| formula | space group | system | expt. | method | bulk modulus [GPa] |
|---|---|---|---|---|---|
| cadmium thiogallate (CdGa2S4) | - | - | - | GGA-PBEsol | 41 |
| C2NbTa | P-6m2 | - | - | SevenNet-l3i5 (machine-learned potential) | 296 |
| Hf2Ga | I4/mcm | - | - | GGA-PBEsol | 128 |
| BeTe | F-43m | - | bulk modulus = 66.8 GPa | GGA-PBEsol | 60 |
| ClIRb2 | P4/mmm | - | - | GGA-PBEsol | 13 |
| rock-salt LaTe | Fm-3m | - | bulk modulus = 60.6 GPa | GGA-PBE | 55 |
| C15 CaIr2 | Fd-3m | - | - | PET-OMAD-S (machine-learned potential) | 170 |
| As2BGa | P-4m2 | +1.2% (001) biaxial strain | - | GGA-PBEsol | 91 |
| Al4PN3 | P-43m | - | - | GGA-PBEsol | 155 |
| 2H-S2Sn | P-3m1 | -1% (0001) biaxial strain | unstrained S2Sn (P-3m1): bulk modulus = 27.9 GPa | PBE+D3(BJ) | 38 |
| MoN2Ti | Imm2 | - | - | GGA-PBE | 314 |
| AsB2InP2 | P3m1 | - | - | PET-OMat-S (machine-learned potential) | 95 |